Calculated properties

rock-salt MgS (Fm-3m), +2% biaxial strain in the (001) plane
functional: DFT (LDA)
remark: without LO-TO splitting
highest zone-center phonon: 284 cm-1
experiment: unstrained MgS (Fm-3m): highest zone-centre phonon = 240 cm⁻¹ (infrared spectroscopy)

CoZnMn2Ge2 (P-6m2, No. 187)
functional: PET-OMat-S (machine-learned potential)
lowest optical phonon at the zone centre (negative if imaginary): -37.41 cm⁻¹

AlGa3P4 (P3m1, No. 156), -2% uniaxial strain along [0001]
functional: DFT-PBEsol
remark: doubtful
mean electronic relative permittivity: 9.884
long-wavelength refractive index (mean over directions): 3.144

Pt5La (P6/mmm, No. 191)
functional: DFT-PBE
volume: 19.1 Å³/atom
experiment: volume = 18.42 Å³/atom (diffraction)